Computed values

Compound  Symmetry  Case  Theory  Remark  Result  measured
SrMg2P2  I4/mmm  -  r²SCAN  -  direction-averaged hole mass m$_h$ (harmonic mean) 0.501 m0  -
intermetallic Mg$_2$NbAg$_3$  P4/mmm  -  HSE  without LO-TO splitting  ω$_{max}$(Γ) 223 cm⁻¹  -
GaInPSb  P2$_1$/m  -  GGA-PBEsol  -  unit cell dimension a 3.720 Å; b 4.993 Å; c 9.779 Å; mass per unit volume 6.201 g/cm3; avg. NN distance r$_{NN}$ 2.567 Å; conventional unit-cell parameter β 95.96 °  -
BaLa3Zn2  P4mm  -  r²SCAN  without LO-TO splitting  ω$_{max}$(Γ) 125 cm⁻¹  -
Cu2TlAlOSe3  P1  -  DFT-LDA  -  formation enthalpy -0.61 eV per atom  -
Ca2LaNbO6  I4/m  -  BEEF-vdW  -  highest phonon frequency at q = 0 for the cell used in the calculation 767.4 cm⁻¹  -
intermetallic Pt$_3$Cu$_2$  R$\bar{3}$m  -  GGA-PBEsol  -  B$_0$ 242 GPa  -
CaHMgP  R$\bar{3}$m  +2% biaxial strain in the (11-20) plane  HSE  -  c 29.75 Å; mass per unit volume 2.096 g/cm3; avg. NN distance r$_{NN}$ 2.275 Å; min. P–1NN distance 2.522 Å; longest P bond length in the first coordination shell 2.541 Å; strain component in the direction normal to (11$\bar{2}$0) -1.077 %  -
PbHgSe2  R3m  -  r2SCAN+rVV10  doubtful  c 23.97 Å  -
Be$_4$CdSSe$_4$  I$\bar{4}$m2  -  PET-OMat-S (machine-learned potential)  -  wavenumber of the lowest-lying optical phonon at the Brillouin zone centre (negative if imaginary) 50.65 cm⁻¹  -
RbCdSbBr3Cl3  P1  -0.8% uniaxial strain along [100]  r²SCAN  -  ε(0) 12.0  -
intermetallic Ni$_3$Sn  I4/mmm  -  GGA-PBEsol  -  volume 12.4 A^3/atom  Ni3Sn (Fm-3m): volume = 13.37 Å³/atom (diffraction)